How well do first-principles methods describe TlSbO3 (P6322)?

Volume. Calculations give 17.21 Å³/atom with r2SCAN+rVV10. In the lab it is 17.40 Å³/atom (diffraction).